Q: What does rev-vdW-DF2 give for SnCuO₂ (Pm, #6)?
A: The volume is 13.9 Å³ per atom.

Task: estimate the DFT-PBEsol result for YPt₂AgO₄ (I4/mmm, #139).
Answer: volume 12.9 Å³ per atom

Q: What does DFT-PBEsol give for ordered InSb₀.₅As₀.₅ (P4̄m2, #115)?
A: The volume is 31.4 Å³ per atom.

Q: What does DFT (LDA) give for ZnSiN₂ (P3m1, #156) (at 1.5 GPa)?
A: The volume is 10.1 Å³ per atom.

Q: What does DFT-PBE give for AgMo (Cmmm, #65)?
A: The volume is 16.4 Å³ per atom.

Task: estimate the MACE-MPA-0 (machine-learned potential) result for orthorhombic NbKO₃.
Answer: volume 13.7 Å³ per atom
When NbKO3 (Amm2) is measured, the volume is 12.94 Å³/atom (diffraction).

Task: estimate the DFT-PBEsol result for Cu2InAlTe4 (I-4).
Answer: volume 28.4 Å³ per atom

Task: estimate the DFT-PBE result for SnCdSeTe (P4/mmm, #123).
Answer: volume 28.0 Å³ per atom

Q: What does SCAN give for δ-TiH2 (Fm-3m) (-1.2% uniaxial strain along [111])?
A: The volume is 7.1 Å³ per atom.
Experimentally, unstrained TiH2 (Fm-3m) has a volume of 7.42 Å³/atom (diffraction).

Task: estimate the DFT-PBEsol result for TiPbS₄ (Cmmm, #65).
Answer: volume 22.5 Å³ per atom

Q: What does DFT (LDA) give for AgF₂ (Fm3̄m, #225)?
A: The volume is 12.2 Å³ per atom.
Experimentally, AgF2 (Pbca) has a volume of 13.59 Å³/atom (diffraction).

Task: estimate the DFT-r2SCAN result for Sc2AlN3 (P-3m1).
Answer: volume 10.3 Å³ per atom

Task: estimate the DFT-PBE result for ZrRb₂F₆ (P3̄m1, #164).
Answer: volume 18.5 Å³ per atom
Experimentally, it has a volume of 17.60 Å³/atom (diffraction).

Task: estimate the MACE-MPA-0 (machine-learned potential) result for ScGaSi₂O₇ (C2, #5).
Answer: volume 11.2 Å³ per atom

Q: What does DFT-r2SCAN give for HgZn5STe5 (P3m1)?
A: The volume is 28.1 Å³ per atom.

Q: What does PET-OMat-S (machine-learned potential) give for MnFeCoGa (F-43m)?
A: The volume is 11.5 Å³ per atom.